DFT results

MACE-MPA-0 (machine-learned potential) gives TiNbN2 (Pmm2) a lowest optical phonon at the zone centre (negative if imaginary) of 179.1 cm⁻¹.
Measurements on LiFePO4 (Pnma) find a = 10.324, b = 6.004, c = 4.694 Å (olivine, powder, Pnma setting, X-ray diffraction, on the paper's own axes) and a density of 3.6 g/cm³ (olivine, theoretical density). PBEsol predicts that LiFePO4 (Pnma) (remark: not the ground state) has a lattice constant a of 10.23 Å, a lattice constant b of 5.965 Å, a lattice constant c of 4.680 Å, a density of 3.669 g/cm³, a mean distance to the nearest neighbour of 1.695 Å and a shortest distance from Fe to another atom of 2.034 Å.